{"formula": "BaSr2O3", "sg": "C2/c, No. 15", "xc": "HSE06 hybrid DFT", "average volume per atom [Å³/atom]": 18.5}
{"formula": "BaLaTi2N5", "sg": "P4/mmm", "case": "+0.5% uniaxial strain along [001]", "xc": "r2SCAN meta-GGA", "average volume per atom [Å³/atom]": 14.3}
{"formula": "Rb2VBr5", "sg": "I4mm", "xc": "r2SCAN meta-GGA", "average volume per atom [Å³/atom]": 36.6}
{"formula": "FeIr4Si2", "sg": "R-3m", "xc": "PET-OMat-S (machine-learned potential)", "average volume per atom [Å³/atom]": 14.1}
{"formula": "Fe3Ni5", "sg": "P4/mmm, No. 123", "case": "pressure: 9 GPa", "xc": "SevenNet-l3i5 (machine-learned potential)", "average volume per atom [Å³/atom]": 10.8}
{"formula": "C4Br4S3", "sg": "P-1, No. 2", "xc": "r2SCAN+D3(BJ)-ATM", "average volume per atom [Å³/atom]": 23.1}
{"formula": "Nb6MnMg", "sg": "Pm-3, No. 200", "xc": "DFT (PBEsol)", "average volume per atom [Å³/atom]": 16.7}
{"formula": "Nb3B4", "sg": "Immm", "case": "-1% biaxial strain in the (100) plane", "experimental value": "unstrained Nb3B4 (Immm): volume = 10.97 Å³/atom (diffraction)", "xc": "HSE06 hybrid DFT", "average volume per atom [Å³/atom]": 10.2}
{"formula": "Cs2TaSBr5", "sg": "I4mm, No. 107", "xc": "HSE06 hybrid DFT", "average volume per atom [Å³/atom]": 36.7}
{"formula": "AgBr3", "sg": "R-3m", "xc": "DFT (PBEsol)", "average volume per atom [Å³/atom]": 30.1}
{"formula": "cubic perovskite SrSiO3", "case": "ε_biax = -0.5% in the (001) plane", "experimental value": "unstrained SrSiO3 (C2/c): volume = 14.92 Å³/atom (293 K, diffraction)", "xc": "r2SCAN0", "average volume per atom [Å³/atom]": 9.6}
{"formula": "TiIrCoCu", "sg": "F-43m", "xc": "r2SCAN meta-GGA", "average volume per atom [Å³/atom]": 13.2}